DFT results

crystal & space group & case & functional & remark & result & experimental value \\
\hline
Ga4P3Sb & P1 & Te substituting for Sb, 1 in 4 & r²SCAN & - & a-axis length 3.973 Å; lattice parameter b 6.897 Å; c-axis lattice parameter 6.915 Å; average of the 4 shortest interatomic distances from the doping site 2.676 Å; ΔV/V (per-atom volumes) 0.625 % & - \\
tetragonal YVO4 & I41/amd, No. 141 & Ta-for-vanadium substitution (Ta_V), Ta doping level: 16.7% & r²SCAN & - & calculated max. energy gap near E_F 3.423 eV; calculated ε(lowest unoccupied) − ε(highest occupied) 3.423 eV & undoped YVO4 (zircon, I41/amd): band gap = 3.8 eV (single crystal, optical absorption and reflectance) \\
orthorhombic Cu3Ag3Al2 & Pmm2, No. 25 & - & N12 & - & density of states within about 0.4 eV of the Fermi energy 0.294 states/eV per atom & - \\
SiS2 & - & thin film exposing the (010) face, about 12 Å thick, with tellurium in place of the outermost sulfur & r²SCAN & - & EA 3.9 eV & - \\
monoclinic Na2US3(0 1 0) slab & C2/m, No. 12 & 11.9 Å thin film & r²SCAN & - & maximum local spin moment 2.136 μB & - \\
Ti5Ta5W2 & C2/m & neutral W-on-Ta antisite (site 3 of 3), 36-atom cell, from the pure elements & HSE & doubtful: it includes the strain energy of another functional's geometry & defect formation energy -0.3 eV & - \\
tetragonal HfCoAl5 & P4/mmm, No. 123 & neutral Al vacancy (V_Al) (11-fold site), 28-site supercell & TM & - & density of states within about 0.4 eV of the Fermi energy 0.358 states/eV per atom & - \\
orthorhombic Sn4Cd4S4TeSe3 & Fmm2, No. 42 & - & LDA & doubtful: it includes the strain energy of another functional's geometry & formation energy per atom -0.5 eV atom⁻¹ & - \\
monoclinic Sc4ZrRh & C2/m, No. 12 & - & PET-OMat-S (machine-learned potential) & - & mean atomic volume 22 Å^3/atom & - \\
rhombohedral LaAlO3 & R-3c, No. 167 & C-for-Al substitution (C_Al), 1-in-8 replacement & r²SCAN & - & net spin magnetisation per cell 1 μB; maximum local spin moment 0.250 μB & - \\
triclinic La2W2O9 & P-1, No. 2 & - & r2SCAN+D3(BJ)-ATM & - & calculated max. energy gap near E_F 3.460 eV; calculated ε(lowest unoccupied) − ε(highest occupied) 3.460 eV & - \\
Sc4GaGeC2 & P-6m2 & (11-20) surface, 6.5 Å film & r²SCAN & doubtful & density of states within about 0.2 eV of the Fermi energy 0.372 states/eV per atom & - \\
hexagonal La2Ni2AsP & P-6m2, No. 187 & - & r²SCAN & - & density of states within about 0.4 eV of the Fermi energy 0.467 states/eV per atom & - \\
tetragonal CaNi4Ge6(0 0 1) slab & I-42m, No. 121 & 13.1 Å thin film & GGA-PBEsol & - & density of states within about 0.2 eV of the Fermi energy 0.426 states/eV per atom & - \\
davemaoite (CaSiO3) & Pm-3m, No. 221 & W-for-Ca substitution (W_Ca), 1-in-8 replacement & r2SCAN+D3(BJ) & doubtful: the run may have ended in a false, metastable or unconverged electronic or spin state & calculated ε(lowest unoccupied) − ε(highest occupied) 0.000 eV & - \\
AgAlSnSe4 & I-4 & As substituting for Se, 1 in 20 & r2SCAN+D3(BJ)-ATM & - & net spin magnetisation per cell 1 μB; maximum local spin moment 0.400 μB & - \\